DFT results

Measurements on BAs (F-43m) find a volume of 13.63 Å³/atom (diffraction). With r2SCAN+rVV10, we obtain for BAs (P-6m2) a volume per atom of 18.6 Å3/atom.
In the lab, NiSi (Pnma) shows a volume of 12.10 Å³/atom (diffraction). Calculations on MnP-type NiSi (Pnma) with PET-OMAD-S (machine-learned potential) yield a volume per atom of 11.8 Å3/atom.
With DFT-PBEsol, we obtain for hexagonal ordered Ta$_{0.2}$Nb$_{0.8}$N (P$\bar{6}$m2) ((0001)-plane biaxial strain: +1.5%) a volume per atom of 10.9 Å3/atom.
Calculations on TiMo3N4 (P-3m1) (-1% biaxial strain in the (0001) plane) with SevenNet-l3i5 (machine-learned potential) yield a volume per atom of 10.1 Å3/atom.
With SevenNet-0 (machine-learned potential), we obtain for orthorhombic ordered Hf$_{0.75}$Zr$_{0.25}$O$_2$ (Pmm2) a volume per atom of 11.4 Å3/atom.
With PET-OMat-S (machine-learned potential), we obtain for zinc-blende GaSb (F-43m) a volume per atom of 30.0 Å3/atom.
Calculations on Hf2CN (P4/mmm) with DFT-PBE yield a volume per atom of 12.2 Å3/atom.
Calculations on GeSi3 (P2/m) (-2.4% biaxial strain in the (100) plane) with SevenNet-0 (machine-learned potential) yield a volume per atom of 20.5 Å3/atom.
Calculations on monoclinic ordered Sc$_{0.5}$Al$_{0.5}$N (C2/m) with MACE-MPA-0 (machine-learned potential) yield a volume per atom of 10.1 Å3/atom.
Calculations on orthorhombic Hf$_2$Ni$_3$Si$_4$ (Cmce) with DFT-PBE yield a volume per atom of 13.5 Å3/atom.
As measured, TlTe (I4/mcm) has a volume of 32.37 Å³/atom (diffraction). With DFT-PBE, we obtain for tetragonal TlTe (I4/mcm) a volume per atom of 34.2 Å3/atom.
Experiment gives unstrained CsSnI3 (Pnma) a volume of 43.59 Å³/atom (300 K, diffraction). Calculations on alpha-CsSnI$_3$ (Pm$\bar{3}$m) (uniaxially strained by +2% along [001]) with DFT-r2SCAN yield a volume per atom of 49.4 Å3/atom.
Calculations on trigonal Sr$_3$Nb$_2$TiO$_9$ (P$\bar{3}$m1) (uniaxially strained by -0.75% along [0001]) with DFT-PBEsol yield a volume per atom of 12.6 Å3/atom.
With PET-OMAD-S (machine-learned potential), we obtain for cubic ordered Sn$_{0.5}$Ge$_{0.5}$Te (Fd$\bar{3}$m) a volume per atom of 28.2 Å3/atom.
With MACE-MPA-0 (machine-learned potential), we obtain for tetragonal ScPb$_2$SbO$_6$ (P4/mmm) (under 4 GPa) a volume per atom of 13.5 Å3/atom.
Experiment gives LiNbO3 (R-3c) a volume of 10.29 Å³/atom (diffraction). With DFT (LDA), we obtain for paraelectric LiNbO3 (R-3c) a volume per atom of 10.3 Å3/atom.
Calculations on rhombohedral Ta$_2$Nb$_2$WSi$_5$ (R$\bar{3}$m) with DFT-PBEsol yield a volume per atom of 16.3 Å3/atom.
With DFT-PBEsol, we obtain for Si4Ge3C (P-43m) (+1% biaxial strain in the (111) plane) a volume per atom of 18.2 Å3/atom.
Experimentally, unstrained Mo6SnS8 (R-3) has a volume of 18.39 Å³/atom (diffraction). With DFT-PBEsol, we obtain for rhombohedral Mo$_6$SnS$_8$ (R$\bar{3}$) ((10$\bar{1}$0)-plane biaxial strain: +0.8%) a volume per atom of 18.1 Å3/atom.
As measured, Li (Fm-3m) has a volume of 21.35 Å³/atom (diffraction). With PW91, we obtain for face-centered cubic Li a volume per atom of 20.3 Å3/atom.
With DFT-PBEsol, we obtain for rhombohedral HgZnSeTe (R3m) a volume per atom of 28.4 Å3/atom.
Calculations on delta-Al$_3$Ni$_2$ (uniaxially strained by -0.8% along [0001]) with EAM (force field) yield a volume per atom of 15.7 Å3/atom.
With DFT (LDA), we obtain for β-Ge$_3$N$_4$ a volume per atom of 11.9 Å3/atom.
Calculations on rhombohedral AuCu$_6$ (R$\bar{3}$m) (uniaxially strained by -1.5% along [0001]) with RPBE yield a volume per atom of 13.5 Å3/atom.
With DFT-r2SCAN, we obtain for monoclinic InScAl$_2$O$_6$ (P2$_1$/c) ((001)-plane biaxial strain: -1%) a volume per atom of 10.7 Å3/atom.
In experiments on VN (Fm-3m), the volume is 8.79 Å³/atom (diffraction). With optB88-vdW, we obtain for hexagonal VN (P6$_3$mc) a volume per atom of 10.8 Å3/atom.
Calculations on rhombohedral PdCu$_2$In$_3$ (R3m) (under 4 GPa) with MACE-MPA-0 (machine-learned potential) yield a volume per atom of 19.1 Å3/atom.
Experimentally, Cu (Fm-3m) has a volume of 11.50 Å³/atom (diffraction). With DFT-PBEsol, we obtain for fcc Cu a volume per atom of 11.3 Å3/atom.
Calculations on hexagonal WSSe (P$\bar{6}$m2) with vdW-DF-cx yield a volume per atom of 18.9 Å3/atom.
When unstrained NbCoSn (F-43m) is measured, the volume is 17.57 Å³/atom (diffraction). With DFT-PBE, we obtain for NbCoSn half-Heusler ((001)-plane biaxial strain: -1.5%) a volume per atom of 17.3 Å3/atom.
Calculations on trigonal Hg$_3$Zn$_3$SeTe$_5$ (P3m1) ((0001)-plane biaxial strain: +1.5%) with Stillinger-Weber (force field) yield a volume per atom of 30.3 Å3/atom.
Calculations on Zn3S2Te (P3m1) with Stillinger-Weber (force field) yield a volume per atom of 22.9 Å3/atom.